optB88-vdW predicts that trigonal calcium cobalt platinum oxide (CaCoPtO₆) [No. 149] has a volume per atom of 12.2 Å3/atom. Experimentally, unstrained CsHgF3 (Pm-3m) has a volume of 19.09 Å³/atom (diffraction). r2SCAN predicts that cubic perovskite CsHgF₃ [No. 221] (biaxially strained by -1.2% in the (111) plane) has a volume per atom of 19.3 Å3/atom. r2SCAN predicts that Ru2TiCN2 [I4/mmm] has a volume per atom of 9.9 Å3/atom. OFR2 gives hexagonal intermetallic YAgAl [No. 189] a volume per atom of 20.7 Å3/atom. HSE06 predicts that tetragonal zirconium cobalt nickel silicide (ZrCoNiSi₂) [No. 119] (uniaxial strain ∥ [001]: -1%) has a volume per atom of 13.6 Å3/atom. HSE06 predicts that orthorhombic molybdenum iridium germanide (MoIrGe) [No. 74] has a volume per atom of 14.7 Å3/atom. MACE-MPA-0 (machine-learned potential) gives cubic intermetallic Mn₂CoAl [No. 216] (uniaxial strain ∥ [001]: +0.5%) a volume per atom of 11.7 Å3/atom. r2SCAN+SOC predicts that trigonal molybdenum tantalum vanadium carbide (MoTa₂V₃C₃) [No. 156] has a volume per atom of 12.1 Å3/atom. r2SCAN gives rhombohedral CdB₂PbO₆ [No. 148] a volume per atom of 11.3 Å3/atom. TPSSh predicts that trigonal rubidium lithium cadmium sulfide (RbLiCdS₂) [No. 156] has a volume per atom of 24.9 Å3/atom. PET-MAD-S 1.6 (machine-learned potential) predicts that monoclinic Ge₆S₂Te₃Se [No. 8] has a volume per atom of 25.3 Å3/atom. HSE03 predicts that cubic intermetallic ZrVCr₄ [No. 216] has a volume per atom of 13.4 Å3/atom.